DFT results

Formula  Symmetry  Method  Result
Co₂H  Pbcn, orthorhombic  DFT (r2SCAN)  incompressibility 227 GPa
Ca3(BO3)2  R-3c  an estimate of Ce³⁺'s light (r²SCAN+U ΔSCF and a learned potential's force constants, scaled to measurement)  predicted energy of the 5d–4f luminescence of Ce³⁺ 3.22 eV